First-principles data

In the lab, KTeOF3 (P21) shows a volume of 20.70 Å³/atom (diffraction). Calculations on KTeOF3 (space group Pm) with HSEsol yield a cell volume per atom of 18.2 Å³ per atom.